DFT (PBEsol) run on CSiO₄ (I4₁md), +2.4% uniaxial strain along [110] finished: calculated band gap = 4.80 eV
HSEsol run on InGaN2 (P3m1) finished: calculated band gap = 1.39 eV; vs measured: In0.5Ga0.5N (alloy, wurtzite, P63mc): band gap 1.75 eV (film, 295 K, optical absorption)
PBE+D3(BJ) run on BiSbSTe₂ (Cm), +1.6% biaxial strain in the (100) plane finished: calculated band gap = 0.20 eV
GLLB-SC run on Ge₂SiN₄ (Pm), +2% uniaxial strain along [010] finished: calculated band gap = 4.73 eV
HSE06@PBE run on H₃TeCCl₃ (P2₁/c), +2% uniaxial strain along [010], other dimensions held finished: calculated band gap = 3.98 eV
DFT-LDA run on NbWCN (P3m1), +1.5% biaxial strain in the (0001) plane finished: calculated band gap = 0.00 eV
PBE0@PBE run on In₇GaTe₄Se₄ (Pm), -1% uniaxial strain along [100] (remark: doubtful: a single step from semilocal orbitals may not be sound here) finished: calculated band gap = 1.35 eV
PBE0 run on 12R-PbI₂ (R-3m) finished: calculated band gap = 3.51 eV; vs measured: PbI2 (hexagonal, P-3m1): band gap 2.3 eV (300 K, direct)
DFT (PBE) run on ordered Hf₀.₇₅Ti₀.₂₅O₂ (Amm2), on the lattice of Hf3ZrO8 finished: calculated band gap = 2.67 eV
PW91 run on NaCl-type InSb, +1% uniaxial strain along [111] finished: calculated band gap = 0.00 eV; vs measured: unstrained InSb (cubic, F-43m): band gap 0.18 eV (300 K)
r2SCAN+rVV10 run on rutile GeO2 (P42/mnm) finished: calculated band gap = 2.31 eV; vs measured: band gap 4.68 eV (rutile, 10 K, optical absorption)
HSE06 hybrid DFT run on rhombohedral BaTiO₃, +3% biaxial strain in the (0001) plane finished: calculated band gap = 4.20 eV; vs measured: unstrained BaTiO3 (P4mm): band gap 3.1 eV (single crystal)
rSCAN run on B₂NAs (P-4m2) finished: calculated band gap = 0.16 eV
DFT (PBEsol) run on MgTe (Fm-3m) finished: calculated band gap = 0.43 eV; vs measured: MgTe (F-43m): band gap 3.6 eV
HSE03 run on SnSeTe (P-3m1), on the lattice of MoSeTe finished: calculated band gap = 0.00 eV
PBE0 run on YRh₃C (Pm-3m), -1.5% uniaxial strain along [111] finished: calculated band gap = 0.00 eV
r2SCAN+rVV10 run on HfWCoSi₂ (I-4m2), +3% biaxial strain in the (001) plane finished: calculated band gap = 0.00 eV
DFT (PBE) run on PbCaZrTiO₆ (F-43m) finished: calculated band gap = 2.53 eV
rev-vdW-DF2 run on klockmannite CuSe (P63/mmc) finished: calculated band gap = 0.00 eV
r2SCAN meta-GGA run on Sn5Si3 (P-43m) (remark: doubtful: the gap is so narrow that the bands may be crossed or inverted) finished: calculated band gap = 0.13 eV
HSE06@PBE run on Ga₅AlN₆ (P31m), -0.75% biaxial strain in the (0001) plane finished: calculated band gap = 3.39 eV
HSEsol run on ordered InP₀.₂₅As₀.₇₅ (Cmm2), +3.6% biaxial strain in the (100) plane (remark: doubtful: the step to a band edge, which was taken from another method's bands, may not hold here) finished: calculated band gap = 0.00 eV
WC run on Hf2N2O (Cmc21) finished: calculated band gap = 3.31 eV
PBE+D3(BJ) run on LiMnNBr (P-6m2), at 4 GPa finished: calculated band gap = 0.00 eV
DFT (PBE) run on TiVO4, sheet, -1.5% uniaxial strain in its plane, at right angles to a shortest lattice vector finished: calculated band gap = 0.00 eV
HSE06 hybrid DFT run on SiBiI (P3m1) finished: calculated band gap = 0.00 eV
HSE06 hybrid DFT run on ordered AlAs₀.₅Sb₀.₅ (P3m1) finished: calculated band gap = 1.24 eV
GW (G0W0 from LDA) run on Al₃P₂As (P3m1) finished: calculated band gap = 1.78 eV
DFT-LDA run on Sn2Si3C4Ge (R3m), +1% biaxial strain in the (0001) plane, other dimensions held finished: calculated band gap = 0.00 eV
r2SCAN meta-GGA run on cubic perovskite BaMoO3 (Pm-3m), +3% biaxial strain in the (110) plane, other dimensions held finished: calculated band gap = 0.00 eV
WC run on ordered W₀.₆Mo₀.₄N (Amm2) finished: calculated band gap = 0.00 eV
revPBE run on WMo3O8 (Cmmm) finished: calculated band gap = 0.00 eV